First-principles data

C2PbSi in #156, (10-10) plane strained biaxially by -0.5%; PBE; lattice constant c 5.681 Å; density 7.561 g/cm³; mean distance to the nearest neighbour 1.981 Å; shortest distance from Pb to its first shell of neighbours 2.191 Å; longest distance from Pb to its first shell of neighbours 2.314 Å; strain normal to the (10-10) plane 0.226 %
LaInO3 in R-3c; PBE; volume 14.7 Å³ per atom [experiment: LaInO3 (Pnma): volume 13.97 Å³/atom (295 K, diffraction)]
tungsten trisulphide in #221, 3 GPa; rev-vdW-DF2; density of states within about 0.4 eV of the Fermi level 0.590 states/eV per atom; enthalpy relative to the P4/nmm structure 10.82 meV/atom
body-centered cubic platinum; PBE; density of states within about 0.2 eV of the Fermi level 1.020 states/eV per atom; mean Fermi velocity 6.493 10⁵ m/s; energy relative to the fcc structure 97.88 meV/atom
As5Ga4In2Sb in #156, uniaxially strained by +2% along [11-20], zero transverse strain; PBE; energy relative to the unstrained cell 3.129 meV/atom; uniaxial stress, positive in tension 1.783 GPa
AsGaIn2P2 in #156, at the lattice parameters of In2GaP2Sb; HSE03; calculated smallest direct gap 0.540 eV
AlAsIn2Sb2 in #156, 2 GPa; RPBE; volume 31.8 Å³ per atom
Ca2FeO3Cl, sheet; r²SCAN; work function 4.54 eV